Calculated properties

BiSi3 in Im-3m | DFT-PBEsol | atomic volume 20.4 Å³/atom
wurtzite GaN in No. 186, cell parameters taken from AlN | DFT-PBE (remark: without LO-TO splitting) | highest-frequency Γ mode without LO–TO splitting 747 1/cm [experiment: unstrained GaN (P63mc): highest zone-centre phonon 692 cm⁻¹ (300 K, inelastic x-ray scattering)]
cubic diamond (C) | DFT-r2SCAN | G_H 546.5 GPa | polycrystalline Young's modulus (Hill) 1167 GPa | elastic stiffness constant C11 1108 GPa | elastic stiffness constant C12 121.4 GPa | elastic stiffness constant C44 585.0 GPa [experiment: shear modulus 535.7 GPa (295 K, Voigt-Reuss-Hill average of measured elastic constants), Young's modulus 1000 GPa (diamond), C11 1070 GPa (diamond, single crystal), C12 125 GPa (diamond, single crystal, 298 K, adiabatic), C44 577 GPa (cubic, single crystal)]
orthorhombic SrInGe in No. 62 | DFT-PBE | atomic volume 28.4 Å³/atom
hexagonal Li3As in No. 194 | WC | elastic stiffness constant C33 92.03 GPa | elastic stiffness constant C44 23.99 GPa
orthorhombic ordered Hf0.5Zr0.5Se2 in No. 65, P = 4 GPa | DFT-PBE | atomic volume 25.4 Å³/atom
cubic AuAgCd2 in No. 225 | DFT-PBEsol (remark: without LO-TO splitting) | highest-frequency Γ mode without LO–TO splitting 133 1/cm
CdMn3Se4 in P3m1, +2.4% biaxial strain in the (0001) plane, other dimensions held | MACE-MPA-0 (machine-learned potential) | strain energy E_s 9.865 meV atom⁻¹ | ⟨σ_∥⟩ (tension positive) 2.310 GPa
InGaSb2 in Pmmn, at 4 GPa | DFT-PBEsol | atomic volume 23.9 Å³/atom
trigonal YLuAl2O6 in No. 164 | MACE-MPA-0+D3(BJ) (machine-learned potential) | formation enthalpy -3.51 eV atom⁻¹
hexagonal IrAg in No. 187, cell parameters taken from CoAg | revPBE | magnetic moment per atom 0.00 μ_B/atom
tetragonal CaIn in No. 139 | DFT-PBEsol | atomic volume 27.3 Å³/atom
hexagonal Ca2Si in No. 194 | DFT-PBEsol | atomic volume 25.2 Å³/atom
tetragonal Fe4CoNi3 in No. 99, biaxially strained by +2.4% in the (100) plane, cell otherwise fixed | DFT-PBEsol | magnetic moment per atom 1.70 μ_B/atom
NbWC in P3m1, -1% uniaxial strain along [11-20] | DFT-PBE | DOS within ~0.2 eV of E_F 0.362 states/eV per atom | average electron speed at the Fermi level 6.341 10⁵ m/s
trigonal Ga2AlAs2Sb in No. 156 | DFT-PBE | a 4.174 Å | c lattice constant 10.25 Å | calculated density 4.704 g/cm3 | mean nearest-neighbour distance 2.520 Å
trigonal In5Ga3Se6S2 in No. 156 | DFT (LDA) | calculated lowest direct bandgap 0.323 eV
rhombohedral ordered Ga0.5In1.5O3 in No. 146, cell parameters taken from ScIn3O6 | WC | electron band mass 0.11 m0
HfSeS in P-3m1 | vdW-DF-C09 | G_H 29.93 GPa | polycrystalline Young's modulus (Hill) 72.43 GPa | elastic stiffness constant C11 134.0 GPa | elastic stiffness constant C12 25.51 GPa | elastic stiffness constant C13 12.31 GPa
tetragonal Pb2NbSnO6 in No. 87, cell parameters taken from Ba2NbSnO6 | DFT-r2SCAN | calculated electronic band gap 0.00 eV
orthorhombic SiSe2, (001) in-plane biaxial strain of -1.5% | r²SCAN+rVV10 | calculated electronic band gap 1.91 eV [experiment: unstrained SiSe2 (phase not stated): band gap 2.4 eV]
monoclinic ordered Zr0.5Ti0.5O2 in No. 11, biaxially strained by +1.5% in the (100) plane, cell otherwise fixed | DFT-PBE | strain energy E_s 5.185 meV atom⁻¹ | ⟨σ_∥⟩ (tension positive) 4.931 GPa
hexagonal SrBe3O4 in No. 190 | DFT-r2SCAN | atomic volume 10.2 Å³/atom [experiment: volume 10.21 Å³/atom (diffraction)]
SnGe13 in Cm, -1% biaxial strain in the (010) plane | GFN1-xTB (tight binding) | strain energy E_s 1.834 meV atom⁻¹ | ⟨σ_∥⟩ (tension positive) -1.134 GPa